DFT results

Ge₄SnSiN₈ [Pm] | PBE | cell volume per atom: 13.2 Å3/atom
Al₄AuPd [R-3m], (11-20) surface, 4.2 Å film | PBE | mean density of states in a window of roughly ±0.2 eV centred on EF: 0.626 states/eV per atom
α-MoTe₂, sheet, 3 layers | rev-vdW-DF2 | conduction band minimum below the vacuum level: 4.16 eV [observed: MoTe2 (P63/mmc): electron affinity 4.14 eV (film, 5.6 nm, UPS valence edge combined with the Tauc gap)]
cinnabar (HgS), Tl at the Hg position, 1 in 12 | PBE+D3 (remark: doubtful) | total magnetization of the cell: 0.000 μB | largest atomic spin magnetic moment: 0.000 μB
Cu2Sb-type AlMnGe, (0 0 1) surface, 11.7 Å film | PBEsol (remark: doubtful) | degree of spin polarisation around EF: -8.17 %
rhombohedral CrCl₃, Mn at the Cr position, 1 in 8 | HSE06 (remark: doubtful) | theoretical widest band gap in the vicinity of the Fermi level: 1.454 eV [observed: undoped CrCl3 (R-3): optical gap 1.76 eV (single crystal, low-temperature absorbance)]
antifluorite SnMg₂ | PBEsol | E_f: -0.22 eV/atom [observed: formation enthalpy -78 kJ/mol, or -0.27 eV/atom (calcium fluoride structure)]
B₃Sb₂As [Imm2], (1 0 0) surface, 3.6 Å film | optB86b-vdW | ionisation energy: 5.15 eV
VSnS3Se [P21/m] | PBE+D3(BJ) | mean density of states in a window of roughly ±0.4 eV centred on EF: 0.568 states/eV per atom | degree of spin polarisation around EF: 46.91 % | largest atomic spin magnetic moment: 0.833 μB
CuNi₂Ru₂ [C2/m], (0 0 1) surface, 16.1 Å film | PBE | mean density of states in a window of roughly ±0.2 eV centred on EF: 1.384 states/eV per atom
CdPbTe₂ [R-3m], (11-20) surface, 9.0 Å film | LDA | surface energy γ: 0.37 J/m²
InTe [P-6m2], sheet, 2 layers | PBE+D3(BJ) | energy of cleavage: 0.32 J/m²
HgCd₂S₂Se [P3m1], As at the S position (next to 3 Cd and 1 Hg), 1 in 12 | PBE | theoretical ε(lowest unoccupied) − ε(highest occupied): 0.000 eV
Hg2SeS [P-4m2] | revPBE | cell volume per atom: 29.9 Å3/atom
Al₂NP [P-4m2], (1 0 0) surface, 5.3 Å film | PBE | conduction band minimum below the vacuum level: 4.41 eV
Ga₂AlN₃ [Cmc2₁] | PBE | static k value: 10.1